Computed values

| formula | space group | case | experimental value | method | result |
|---|---|---|---|---|---|
| ZrIrCuAl intermetallic | P4/nmm | - | - | DFT-PBEsol | DOS near E<sub>F</sub> (about ±0.4 eV) 0.506 states/eV per atom; relative energy E<sub>rel</sub> (reference: F-43m ordering) 71.73 meV atom⁻¹ |
| Co<sub>2</sub>In intermetallic | P6<sub>3</sub>/mmc | - | - | DFT (LDA) | net magnetization 0.78 Bohr magnetons per atom |
| Ti<sub>5</sub>Ir<sub>6</sub>Al intermetallic | Immm | - | - | DFT (r2SCAN) | Debye temperature from elastic constants 385.7 K |
| Zr<sub>3</sub>Ti<sub>3</sub>CN<sub>2</sub> | P31m | - | - | r2SCAN+D3(BJ)-ATM | V/N 14.5 A^3/atom |
| Li<sub>2</sub>SrGeS<sub>3</sub>Se | Cm | - | - | DFT (r2SCAN) | electron effective mass m* 0.43 m_0 |
| Ti3ZnN2 | P63/mmc | - | - | DFT-PBEsol | V/N 11.7 A^3/atom |
| C<sub>4</sub>N<sub>5</sub>S<sub>3</sub> | P-1 | under uniaxial strain of -2% in the [010] direction | unstrained C4N5S3 (P-1): volume = 14.26 Å³/atom (293 K, diffraction) | r2SCAN+D3(BJ) | V/N 13.4 A^3/atom |
| nickel zinc arsenide (NiZnAs) | Pmn2<sub>1</sub> | - | - | MS1 | DOS near E<sub>F</sub> (about ±0.4 eV) 0.401 states/eV per atom |